Computed values

- Co3Si2 (P-6m2, hexagonal), in the Ru3Si2 lattice: WC magnetic moment 0.60 μB/atom
- FeLa2SiO6 (P4/mmm, tetragonal): SCAN density of states within about 0.2 eV of the Fermi level 0.167 states/eV per atom, spin polarisation near the Fermi level -54.65 %, largest spin moment on one atom 3.007 μB
- α-Zr (P63/mmc), +2.25% shear strain between [0001] and [1-100]: GGA-PBEsol density of states within about 0.2 eV of the Fermi level 1.016 states/eV per atom, mean Fermi velocity 3.302 10⁵ m/s, energy relative to the unstrained cell 0.847 meV/atom, shear stress 0.523 GPa
- ordered Cd0.5Zn0.5Te (P3m1, trigonal), (0001)-plane biaxial strain: -1%: PET-MAD-S 1.6 (machine-learned potential) volume 31.3 Å³/atom
- AgIn3 (I4/mmm), +2% biaxial strain in the (001) plane, other dimensions held: LDA density of states within about 0.2 eV of the Fermi level 0.417 states/eV per atom, mean Fermi velocity 12.56 10⁵ m/s, energy relative to the unstrained cell 7.479 meV/atom, mean in-plane stress, positive in tension 2.501 GPa
- Ni9PtFe2 (P4/mmm, tetragonal): GGA-PBEsol volume 11.0 Å³/atom
- AlYO3 (R32, rhombohedral), (0001)-plane biaxial strain: +2%: GGA-PBEsol energy relative to the unstrained cell 9.360 meV/atom, mean in-plane stress, positive in tension 6.688 GPa
- L12 TiCo3 (Pm-3m): SevenNet-0 (machine-learned potential) volume 11.7 Å³/atom [measured: volume = 11.38 Å³/atom (diffraction)]
- Al3Zr4C6 (P63/mmc, hexagonal), pressurized to 10 GPa: r²SCAN volume 11.8 Å³/atom
- NiCsCl3 (R-3m, rhombohedral): LDA largest spin moment on one atom 1.321 μB [measured: NiCsCl3 (P63/mmc): ordered moment = 1.04 μB (for Ni, neutron scattering)]
- Al4NiRh2Mn (Cmmm, orthorhombic): GGA-PBE calculated band gap 0.00 eV
- cubic SnSrO3 (Pm-3m, cubic): LDA volume 12.9 Å³/atom [measured: SnSrO3 (Pnma): volume = 13.07 Å³/atom (diffraction)]